First-principles data

crystal; symmetry; case; experiment; theory; remark; result
InGa2AlP4; #6; +1.5% equibiaxial strain in (010); -; GFN1-xTB (tight binding); -; "energy difference ΔE with respect to the unstrained lattice 4.329 meV atom⁻¹; average of the two in-plane principal stresses (tension taken as positive) 2.003 GPa"
Cd2HgSTe2; #44; uniaxial [001] strain of +1.6%, laterally clamped; -; DFT-LDA; -; "energy difference ΔE with respect to the unstrained lattice 1.418 meV atom⁻¹; stress along the uniaxial loading direction (positive for tension) 0.933 GPa"
alpha-LiFeO2-type LiInO2; -; +1.2% equibiaxial strain in (100); -; GGA-PBEsol; -; static dielectric constant κ 22.9
Hf2ZrTiO8; #115; -; -; HSE; -; theoretical band gap Eg 3.73 eV
MoSTe; #160; at 2 GPa; -; PET-OMAD-S+D3(BJ) (machine-learned potential); without LO-TO splitting; maximum zone-center phonon frequency (no LO-TO splitting) 416 1/cm
RuCo3Si8; #12; -; -; GFN1-xTB (tight binding); -; average volume per atom 14.4 Å3/atom
Mg2SiO4; #186; -; Mg2SiO4 (forsterite, Pnma): formation enthalpy -3.2174 eV/atom (298.15 K); GGA-PBE; -; heat of formation -2.38 eV per atom
AlCu; #221; -; AlCu (C2/m): volume 14.03 Å³/atom (diffraction); r²SCAN; -; average volume per atom 12.9 Å3/atom
NiPd; R-3m; on the lattice of NiFe; -; DFT-LDA; -; "average DOS within approximately ±0.2 eV of the Fermi level 1.542 states/eV per atom; avg. Fermi velocity vF 2.978 10⁵ m/s; spin polarization around the Fermi energy -52.10 %; largest atomic spin magnetic moment 0.670 μ_B"
anatase-type ZrO2; -; -; ZrO2 (P21/c): bulk modulus 159 GPa (powder, 298 K, synchrotron X-ray diffraction under hydrostatic pressure); GGA-PBEsol; -; incompressibility 183 GPa
cubic GeTe; -; -; volume 27.27 Å³/atom (diffraction); r²SCAN; -; average volume per atom 26.6 Å3/atom
defect chalcopyrite CdGa2Se4; -; -; density 5.34 g/cm³ (thiogallate type (defect chalcopyrite)), a = 5.743, c = 10.756 Å (structure refinement); GGA-PBEsol; -; "density 5.330 g/cm3; mean distance to the closest neighbouring atom 2.453 Å; a 5.728 Å; length of lattice vector c 10.78 Å; average nearest-neighbor distance at the 4-coordinate Cd site 2.637 Å"
SnSi5C6; #6; -; -; MACE-MPA-0 (machine-learned potential); -; heat of formation -0.04 eV per atom
ScGe3B3; #160; -; -; DFT-LDA; -; theoretical band gap Eg 0.00 eV
Zn4SnGeSi2N8; #1; -3% equibiaxial strain in (001); -; PET-OMat-S (machine-learned potential); -; "energy difference ΔE with respect to the unstrained lattice 21.51 meV atom⁻¹; average of the two in-plane principal stresses (tension taken as positive) -9.917 GPa"
Al2Ga4P3As3; #1; -1% strain applied along the [010] axis; -; GGA-PBEsol; -; theoretical band gap Eg 1.19 eV